Task: estimate the Stillinger-Weber (force field) result for Zn8S5Se2Te (space group P3m1).
Answer: elastic tensor component C44 28.02 GPa, isotropic Poisson ratio (VRH) 0.341, longitudinal acoustic velocity (polycrystalline average) 5.556 km s⁻¹, polycrystalline shear wave velocity 2.727 km s⁻¹ and Debye temperature (elastic) 326.1 K

Task: estimate the PBEsol result for Ca6Al2O (space group Fm-3m).
Answer: atomic volume 25.9 A^3/atom

Q: What does PET-OMat-S (machine-learned potential) give for Ga5Al3N6As2 (space group Cm) (remark: without LO-TO splitting)?
A: The ω_max(Γ) is 695 1/cm.

Task: estimate the rev-vdW-DF2 result for Ge3SSe3Te2 (space group Cm).
Answer: atomic volume 24.6 A^3/atom

Task: estimate the WC result for Nb4ZrFe5 (space group P4/mmm) (under 6 GPa pressure).
Answer: magnetic moment per atom 0.41 Bohr magnetons per atom

Experiment gives unstrained Ti0.5Zr0.5O2 (alloy, Pbcn) a band gap of 3.65 eV (diffuse reflectance at room temperature).
Q: What does HSE06 give for ordered Ti0.5Zr0.5O2 (space group C2/m) (+3% strain along the [001] axis, no transverse cell relaxation)?
A: The calculated smallest valence-to-conduction band gap at the same k-point is 4.963 eV and the median energy of optical excitations is 8.618 eV.

Q: What does PET-OMAD-S (machine-learned potential) give for Be2SSe (space group I-42d) (-2% biaxial strain in the (100) plane)?
A: The atomic volume is 15.1 A^3/atom.

Q: What does PBEsol give for ZrTaNb6 (space group Amm2) (under +3.6% shear between [001] and [010])?
A: The average DOS within approximately ±0.2 eV of the Fermi level is 1.536 states/eV per atom, the E_strained − E_unstrained is 0.818 meV atom⁻¹ and the shearing stress is 0.507 GPa.